DFT results

Q: What does PBE+D3(BJ) give for Mn substituting for Li in LiH2N (P42/ncm) (6.25% Mn)?
A: The calculated max. energy gap near EF is 1.193 eV and the calculated energy gap between occupied and unoccupied states is 0.000 eV.

Q: What does PBE+D3 give for N substituting for O (next to 2 Mg and 4 Zn) in Mg2ZnO3 (I4/mmm) (1 in 15)?
A: The calculated max. energy gap near EF is 2.219 eV and the calculated energy gap between occupied and unoccupied states is 0.000 eV.

Task: estimate the PBE+D3(BJ) result for W4S5Se3 (Pm).
Answer: calculated max. energy gap near EF 0.831 eV and calculated energy gap between occupied and unoccupied states 0.831 eV

In experiments on undoped ZnO (zinc blende, F-43m), the band gap is 3.27 eV.
Q: What does PBE+D3 give for In substituting for Zn in ZnO (F-43m) (1 in 16)?
A: The calculated max. energy gap near EF is 0.404 eV and the calculated energy gap between occupied and unoccupied states is 0.000 eV.

Q: What does DFT-r2SCAN give for B substituting for C (next to 4 Si) in HfSi4C5 (I-4) (1 in 20)?
A: The calculated max. energy gap near EF is 1.605 eV and the calculated energy gap between occupied and unoccupied states is 0.000 eV.

Task: estimate the PBE+D3 result for a neutral missing O atom (site 2 of 4) in orthorhombic GeO₈SiSn₂ (Cmm2, orthorhombic) (supercell of 24 atoms).
Answer: calculated max. energy gap near EF 1.936 eV and calculated energy gap between occupied and unoccupied states 1.936 eV

Q: What does DFT-PBEsol give for monoclinic Ge₅Si (P2₁, monoclinic)?
A: The calculated max. energy gap near EF is 0.310 eV and the calculated energy gap between occupied and unoccupied states is 0.310 eV.

Experimentally, Al3GaN4 (alloy, P63mc) has a band gap of 5.2 eV (film, doped, 295 K, photoluminescence).
Q: What does DFT-HSE06 give for Si on the N site in cubic Al₃GaN₄ (P4̄3m, cubic) (substitution level 1/16)?
A: The calculated max. energy gap near EF is 1.339 eV, the calculated energy gap between occupied and unoccupied states is 0.000 eV, the M_tot per cell is 1 Bohr magnetons and the largest local spin magnetic moment μ_spin is 0.217 Bohr magnetons.

Experiment gives undoped AlP (zincblende, F-43m) a band gap of 2.43 eV (300 K, indirect).
Q: What does DFT-PBE give for a neutral P vacancy in zinc-blende AlP (F-43m) (54-atom cell) (remark: doubtful: the moment doesn't fit the electron count, so bands are partly filled on this k-mesh)?
A: The calculated max. energy gap near EF is 1.110 eV and the calculated energy gap between occupied and unoccupied states is 0.000 eV.

Task: estimate the HSE06@PBE result for a neutral S-on-Te antisite (site 1 of 3) in a sheet of BiSb3S3Te3 (20-atom cell).
Answer: calculated max. energy gap near EF 1.201 eV and calculated energy gap between occupied and unoccupied states 1.201 eV

As measured, GaAlO3 (alloy, R-3c) has a band gap of 6.45 eV (film, XPS energy-loss onset).
Q: What does DFT-HSE06 give for β-GaAlO3 (C2/m)?
A: The calculated max. energy gap near EF is 4.794 eV and the calculated energy gap between occupied and unoccupied states is 4.794 eV.

When Si0.5Ge0.5 (alloy, amorphous) is measured, the optical gap is 1.43 eV (film, hydrogenated a-Si,Ge:H, about 50 at.% Ge, magnetron sputtered, Tauc plot).
Task: estimate the HSEsol result for Pb on the Ge site (site 1 of 2) in hexagonal GeSi (P6₃mc, hexagonal) (substitution level 1/16).
Answer: calculated max. energy gap near EF 0.559 eV and calculated energy gap between occupied and unoccupied states 0.559 eV

Task: estimate the DFT-r2SCAN result for a neutral missing Cd atom in trigonal CdMgS₂ (P3m1, trigonal) (supercell of 36 atoms).
Answer: calculated max. energy gap near EF 2.361 eV and calculated energy gap between occupied and unoccupied states 0.000 eV

In experiments on ZnS0.5Te0.5 (alloy), the band gap is 2.36 eV.
Q: What does PBE0@PBE give for trigonal STeZn₂ (P3m1, trigonal)?
A: The calculated max. energy gap near EF is 1.983 eV and the calculated energy gap between occupied and unoccupied states is 1.983 eV.

Task: estimate the PBE+D3(BJ) result for rhombohedral F₂I₂KY (R3m, rhombohedral).
Answer: calculated max. energy gap near EF 0.455 eV and calculated energy gap between occupied and unoccupied states 0.455 eV

Task: estimate the revTPSS result for a neutral missing Zr atom (site 1 of 2) in orthorhombic HfO₈Zr₃ (Pmm2, orthorhombic) (supercell of 24 atoms).
Answer: calculated max. energy gap near EF 3.889 eV and calculated energy gap between occupied and unoccupied states 0.000 eV

Task: estimate the B3LYP result for a neutral missing S atom in rhombohedral CsLaS₂ (R3̄m, rhombohedral) (biaxially strained by +2% in the (0001) plane (ordered-cell indices), supercell of 28 atoms).
Answer: calculated max. energy gap near EF 3.321 eV, calculated energy gap between occupied and unoccupied states 0.608 eV, M_tot per cell 0.000 Bohr magnetons and largest local spin magnetic moment μ_spin 0.000 Bohr magnetons

Experiment gives undoped GaO6SbSr2 (I4/m) a band gap of 3.52 eV (powder, 295 K, diffuse reflectance).
Q: What does HSE06@PBE give for a neutral missing O atom (next to 1 Ga and 1 Sb) in tetragonal GaO₆SbSr₂ (P4/mbm, tetragonal) (supercell of 40 atoms) (remark: doubtful)?
A: The calculated max. energy gap near EF is 2.661 eV.

Task: estimate the DFT-PBEsol result for a neutral Ge antisite on the Si site (site 1 of 2) in trigonal Ge₂Si (P3m1, trigonal) (supercell of 24 atoms).
Answer: calculated max. energy gap near EF 0.257 eV and calculated energy gap between occupied and unoccupied states 0.257 eV

Q: What does DFT-HSE06 give for Cr substituting for W in WMoS3Se (P3m1) (1 in 4) (remark: doubtful)?
A: The calculated max. energy gap near EF is 1.067 eV and the calculated energy gap between occupied and unoccupied states is 1.067 eV.

Q: What does PBE0 give for P on the S site (next to 3 Ga) in hexagonal GaInS₂ (P6̄m2, hexagonal) (x_P = 6.25%)?
A: The calculated max. energy gap near EF is 1.268 eV and the calculated energy gap between occupied and unoccupied states is 0.000 eV.

Q: What does DFT (LDA) give for trigonal C₉Ge₅SiSn₃ (P31m, trigonal)?
A: The calculated max. energy gap near EF is 1.275 eV and the calculated energy gap between occupied and unoccupied states is 1.275 eV.

When undoped In2O3 (bixbyite, Ia-3) is measured, the band gap is 2.7 eV (indirect, from optical absorption, approximate).
Task: estimate the revTPSS result for Sn substituting for In (site 2 of 2) in bixbyite In2O3 (Ia-3) (1 in 16).
Answer: calculated max. energy gap near EF 0.784 eV and calculated energy gap between occupied and unoccupied states 0.000 eV

Task: estimate the rVV10 result for monoclinic Mo₃S₃Se₇W₂ (Cm, monoclinic) (remark: doubtful: it relaxed to a cell whose proportions differ from the given one's by over 8%).
Answer: calculated max. energy gap near EF 0.835 eV and calculated energy gap between occupied and unoccupied states 0.835 eV

Experimentally, undoped GaP (phase not stated) has a band gap of 2.26 eV (indirect, approximate).
Task: estimate the DFT-PBEsol result for Si on the P site in rhombohedral GaP (R3̄m, rhombohedral) (doped at 1 in 14, biaxially strained by +0.75% in the (0001) plane).
Answer: calculated max. energy gap near EF 0.640 eV and calculated energy gap between occupied and unoccupied states 0.000 eV

In the lab, MoS2Se2W (alloy, P63/mmc) shows an optical gap of 1.74 eV (nanostructure, UV-Vis absorbance).
Q: What does PBE+D3(BJ) give for a neutral missing Se atom (site 2 of 4) in triclinic MoS₂Se₂W (P1, triclinic) (supercell of 24 atoms) (remark: doubtful: it relaxed to a cell whose proportions differ from the given one's by over 8%)?
A: The calculated max. energy gap near EF is 0.349 eV and the calculated energy gap between occupied and unoccupied states is 0.349 eV.

Q: What does DFT-r2SCAN give for a neutral missing Ag atom in tetragonal AgO₄Re (I4₁/a, tetragonal) (supercell of 48 atoms)?
A: The calculated max. energy gap near EF is 2.576 eV and the calculated energy gap between occupied and unoccupied states is 0.000 eV.

In the lab, Al2O5Si (Pnma) shows a band gap of 9.1 eV (single crystal, XPS valence edge plus core-level electron energy loss onset).
Q: What does HSE06+D3(BJ) give for sillimanite (Al₂O₅Si)?
A: The calculated max. energy gap near EF is 7.102 eV and the calculated energy gap between occupied and unoccupied states is 7.102 eV.

Q: What does DFT-HSE06 give for triclinic GaGeO₇ScSi (P1, triclinic)?
A: The calculated max. energy gap near EF is 5.825 eV and the calculated energy gap between occupied and unoccupied states is 5.825 eV.

In experiments on Mg0.25Zn0.75O (alloy, wurtzite, P63mc), the band gap is 3.8 eV (film, 300 K, optical absorption).
Task: estimate the LDA (VWN) result for cubic MgO₄Zn₃ (Pm3̄m, cubic).
Answer: calculated max. energy gap near EF 1.186 eV and calculated energy gap between occupied and unoccupied states 1.186 eV

Task: estimate the DFT-HSE06 result for Sn2SSe3 (P3m1).
Answer: calculated max. energy gap near EF 1.271 eV and calculated energy gap between occupied and unoccupied states 1.271 eV

Q: What does PBE0 give for a neutral missing Ti atom (site 2 of 2) in rhombohedral CoNiO₆Ti₂ (R3, rhombohedral) (supercell of 40 atoms) (remark: not the ground state; doubtful)?
A: The calculated max. energy gap near EF is 3.160 eV.